{"compound": "Zn2CdSSe2", "space_group": "Cm", "method": "DFT-HSE06", "average volume per atom [Å^3/atom]": 24}
{"compound": "CaMgTi2O6", "space_group": "Pmn21", "method": "DFT-PBEsol", "average volume per atom [Å^3/atom]": 10}
{"compound": "AgLi2NaI4", "space_group": "Aem2", "method": "HISS", "average volume per atom [Å^3/atom]": 36}
{"compound": "CaHg2", "space_group": "P6/mmm", "method": "DFT-PBEsol", "average volume per atom [Å^3/atom]": 24}
{"compound": "ZnAgCr4Te4Se4", "space_group": "Imm2", "method": "DFT-PBEsol", "average volume per atom [Å^3/atom]": 23}
{"compound": "zinc-blende aluminum arsenide", "method": "PET-OMAD-S (machine-learned potential)", "average volume per atom [Å^3/atom]": 23, "expt.": "volume 22.67 Å³/atom (diffraction)"}
{"compound": "AgRu5Sc6", "space_group": "Immm", "method": "DFT-r2SCAN", "average volume per atom [Å^3/atom]": 17}
{"compound": "IrTa3Zr2", "space_group": "P63/mmc", "method": "r2SCAN+SOC", "average volume per atom [Å^3/atom]": 19}